- 3C-GaP(110) surface, 13.6 Å thick film: rSCAN conduction band minimum below the vacuum level 4.38 eV [measured: electron affinity 3.45 eV (single crystal, (110) face, cleaved surface, approximate preliminary value, photoemission)]
- VCr3O4Br4, atomically thin sheet: PBE+rVV10L+U conduction band minimum below the vacuum level 4.71 eV
- Zn5S4Se(100) surface (No. 44), 5.7 Å thick film: PBEsol conduction band minimum below the vacuum level 3.71 eV
- θ-Al2O3(001) surface (No. 12), 5.5 Å thick film: PBEsol conduction band minimum below the vacuum level 3.58 eV [measured: Al2O3 (phase not stated): electron affinity 1.35 eV]
- In2AsSb(100) surface (No. 31), 4.5 Å thick film: PBE conduction band minimum below the vacuum level 3.73 eV
- zinc-blende ZnSe(110) surface (No. 216), 8.0 Å thick film: PBEsol conduction band minimum below the vacuum level 3.80 eV [measured: electron affinity 4.12 eV ((110) face, photoemission ionisation energy minus band gap)]
- LiOH (No. 129), atomically thin sheet, 2 monolayers: PBE+D3(BJ) conduction band minimum below the vacuum level 1.09 eV
- α-PtO2 (No. 164), atomically thin sheet, 4 monolayers: PBE+D3(BJ) conduction band minimum below the vacuum level 5.50 eV